Calculated properties

compound  symmetry  observed  functional  calculated band gap E_g [eV]
monoclinic InZr2Te4  C2/m  -  DFT (r2SCAN)  0.00
orthorhombic antiperovskite Ba3SiO  -  band gap = 0.62 eV (orthorhombic inverse perovskite, ceramic, 300 K, diffuse reflectance)  hybrid DFT (HSE06)  0.67
Pt4SeS3  P-4m2  -  hybrid DFT (HSE06)  1.56
MgGa2SnN4  I-42m  -  G0W0 with spin-orbit coupling  2.62
monoclinic Te2O5  P21  -  DD-r²SCANH with spin-orbit coupling  4.03
monoclinic SbP2O7  P21/c  -  DD-r²SCANH with spin-orbit coupling  6.08
Cd5Se4S  Imm2  -  r²SCAN+rVV10  1.07
luzonite-type InGa3P4  P-43m  -  r²SCAN+rVV10  1.61
hexagonal ZnSe  P6222  ZnSe (cubic, F-43m): band gap = 2.67 eV (300 K)  HSE06+D3  1.87
hexagonal Al2BP3O12  P63/m  -  r²SCANh  7.83
hexagonal KHgAs  P63/mmc  band gap = 0.14 eV (single crystal, thermal activation fit of resistivity)  r²SCAN+rVV10  0.00
monoclinic Fe6BP  C2  -  DFT (r2SCAN)  0.00
beta-InSe  P63/mmc  band gap = 1.34 eV (single crystal, 17 K, optical absorption edge)  DD-RSH-CAM with spin-orbit coupling  1.51
Sr4GeP4  P-43n  -  hybrid DFT (HSE06)  1.75
tetragonal Ag2ZnGeTe4  I-4  -  hybrid DFT (HSE06)  0.86
orthorhombic Hf3PtN  Cmcm  -  hybrid DFT (HSE06)  0.00